Computed values

compound & space group & system & functional & remark & theoretical E$_{g}$ (direct) [eV] & measured \\
\hline
In$_{3}$Ga$_{3}$Al$_{2}$N$_{8}$ & No. 8 & +3% biaxial strain parallel to (100), zero out-of-plane strain & DFT (r2SCAN) & - & 0.987 & - \\
Pb$_{4}$SnS$_{5}$ & No. 139 & at a pressure of 2 GPa & hybrid DFT (HSE06) & - & 0.332 & - \\
SrCa$_{3}$Zn$_{2}$N$_{4}$ & No. 38 & - & DFT (r2SCAN) & - & 1.172 & - \\
CaF$_{2}$ & No. 225 & with the lattice vectors of CdF$_{2}$ & PBE0 & - & 10.28 & unstrained CaF2 (Fm-3m): smallest direct gap = 12.1 eV (far-UV reflectance) \\
Ta$_{2}$O$_{5}$ & No. 139 & - & PBE0@PBE & - & 4.122 & Ta2O5 (Amm2): band gap = 4.0 eV (powder, diffuse reflectance) \\
GaAl$_{5}$N$_{6}$ & No. 156 & with the lattice vectors of InAl$_{5}$N$_{6}$ & GW (G0W0@PBE) & - & 4.441 & - \\
Si$_{2}$GeO$_{6}$ & No. 21 & (100)-plane biaxial strain: -2% & HSE06@PBE & - & 6.753 & - \\
Zn7S4Se3 & R3m & - & PW91 & - & 1.410 & - \\
Na$_{3}$NbS$_{4}$ & No. 217 & - & DFT-PBEsol & - & 1.743 & - \\
SnSi3 & P-4m2 & - & LDA (VWN) & doubtful: the gap is so narrow that the bands may be crossed or inverted & 0.407 & - \\
InGaTe$_{2}$ & - & 2D form & DFT-PBE & - & 1.329 & - \\
WTe$_{2}$ & - & 2D form & DFT (r2SCAN) & - & 1.167 & - \\
MgO & No. 136 & - & HSE06@PBE & - & 5.066 & MgO (Fm-3m): band gap = 7.8 eV (direct) \\
Al$_{2}$SiO$_{5}$ & No. 15 & - & HSE06+D4 & - & 7.810 & Al2SiO5 (Pnma): band gap = 9.1 eV (single crystal, XPS valence edge plus core-level electron energy loss onset) \\
LaBiAl2O6 & R32 & at 7.5 GPa & DFT-PBE & - & 2.743 & - \\
Hf$_{3}$ZrO$_{8}$ & No. 121 & - & mBJ & - & 5.763 & - \\